Simulation summary

Calculations on wurtzite boron monophosphide (+1.6% (112̄0) biaxial strain) with GGA-PBEsol yield a V/N of 11.9 Å³ per atom. In experiments on unstrained BP (F-43m), the volume is 11.68 Å³/atom (diffraction).
Calculations on WGeTi (I4mm) with SevenNet-l3i5 (machine-learned potential) yield an arithmetic mean of the Voigt and Reuss shear moduli of 70.52 GPa, a modulus of elasticity (Hill average) of 189.3 GPa, a C11 of 248.8 GPa, a C12 of 179.0 GPa, a C13 of 154.8 GPa and a C33 of 333.7 GPa.
With GGA-PBEsol, we obtain for ilmenite-type magnesium titanium trioxide an a of 5.050 Å, a c-axis length of 13.85 Å, a mass density of 3.913 g/cm³, a mean nearest-neighbor separation of 1.901 Å, a shortest center-to-vertex distance in the Ti coordination polyhedron of 1.865 Å and a longest Ti–neighbour distance in the first coordination sphere of 2.095 Å. When it is measured, a = 5.055, c = 13.899 Å (diffraction) and the density is 3.896 g/cm³ (geikielite, rhombohedral, X-ray).
Calculations on tetragonal HfSnSe₄ (I4̄) with PET-OMAD-S (machine-learned potential) yield a bulk modulus of 13 GPa.
Calculations on trigonal Hf₂TaC₂N (P3m1) with GGA-PBEsol yield a V/N of 11.6 Å³ per atom.
With PET-OMat-S (machine-learned potential), we obtain for trigonal NbSiC₂ (P3m1) a lowest zone-center optical phonon frequency (negative if imaginary) of 138.3 1/cm.
With DFT-LDA, we obtain for hexagonal carborundum (P6̄m2) (-1.5% (0001) biaxial strain) a lowest zone-center optical phonon frequency (negative if imaginary) of 70.75 1/cm.
With GGA-PBEsol, we obtain for Heusler ScCu₂In (Fm3̄m) a V/N of 15.8 Å³ per atom. As measured, it has a volume of 16.09 Å³/atom (diffraction).
Calculations on tetragonal WHfSi (I4mm) with rSCAN yield a V/N of 16.7 Å³ per atom.
With PET-OMAD-S (machine-learned potential), we obtain for cubic LiIrGa₂ (Fm3̄m) (pressurized to 6 GPa) (remark: without LO-TO splitting) a maximum zone-center phonon frequency (no LO-TO splitting) of 394 1/cm.
With GGA-PBE, we obtain for hexagonal zirconium monotelluride (P6̄m2) an average Fermi velocity of 2.611 10⁵ m/s.
Calculations on tetragonal Ti₂TaWN₂ (P4mm) with PET-OMat-S (machine-learned potential) (remark: without LO-TO splitting) yield a maximum zone-center phonon frequency (no LO-TO splitting) of 544 1/cm.
Calculations on cassiterite (tin(IV) oxide) with GGA-PBEsol yield a C33 of 402.2 GPa, a C44 of 88.25 GPa and a polycrystalline Poisson's ratio ν (Hill average) of 0.301. As measured, it has a C33 of 449.6 GPa (single crystal), a C44 of 103.1 GPa (cassiterite (rutile structure), 298 K) and a Poisson's ratio of 0.29 (single crystal, Voigt-Reuss-Hill average of ultrasonic elastic constants).
Calculations on cubic Au₃Cu (Pm3̄m) with GGA-PBEsol yield a ρ(300 K) of 4.8 μΩ·cm. Measurements on it find a resistivity of 3.7 μΩ cm (ordered L1_2, 298 K, phonon part only, residual resistivity subtracted).
Calculations on monoclinic Al₃BN₄ (Cm) with PET-OMAD-S (machine-learned potential) (remark: doubtful: the cell and its end members may not have kept one structure) yield an alloy formation enthalpy from the P63mc parent compounds AlN and BN of 230.1 meV per atom.
With optB88-vdW, we obtain for Ruddlesden-Popper dibarium stannate (I4/mmm) (uniaxially strained by +0.8% along [001]) an electron effective mass of 0.37 mₑ.